DFT results

C26H20CoN10S2 (C2/m)
functional: r2SCAN+rVV10
electron density of states mass: 8.3 m_e
effective density of conduction states at 300 K: 6e+20 per cm³
distance to the next conduction band of its spin: 0.64 eV
hole density of states mass: 16 m_e
effective density of valence states at 300 K: 1.6e+21 per cm³
distance to the next valence band of its spin: 0.00 eV

pyrite-type SnO2 (Pa-3)
functional: r2SCAN
bulk modulus: 229 GPa
expt.: bulk modulus = 246 GPa (powder, multi-anvil X-ray diffraction)